With HSE06, we obtain for BaLaCuCmO5 (space group Cmmm) a computed band gap of 3.30 eV.
With HSE06, we obtain for Na3Sc2NpS6 (space group C2/m) a computed band gap of 1.80 eV.
Calculations on K2H7P3O9 (space group P-1) with HSE06 yield a computed band gap of 8.34 eV.
Calculations on β-trilithium vanadate with HSE06 yield a computed band gap of 5.74 eV. In the lab, it shows an optical gap of 3.87 eV (single crystal, UV-visible transmission edge).
With HSE06, we obtain for Dy2CdGe4O12 (space group P-1) (remark: 4f levels left out) a computed band gap of 4.67 eV.
With HSE06, we obtain for Ba3MnS5 (space group I4/mcm) a computed band gap of 0.96 eV.
Calculations on Cd2VO3(PO4) (space group Cm) with HSE06 yield a computed band gap of 4.41 eV.
With HSE06, we obtain for TlPbNdBr6 (space group P-31c) (remark: 4f levels left out) a computed band gap of 4.25 eV.
Calculations on CoO2 (cobalt(IV) oxide) (space group C2/m) with r2SCAN+U yield a computed band gap of 1.15 eV.
With r²SCAN, we obtain for Nb4Mn2In5 (space group P2/m) a computed band gap of 0.00 eV.
Calculations on Lu4Zr3O12 (space group P1) with GW (G0W0 from r2SCAN) yield a computed band gap of 6.56 eV.
Calculations on YBiFe6(BO3)8 (space group P2) with HSE06 yield a computed band gap of 3.54 eV.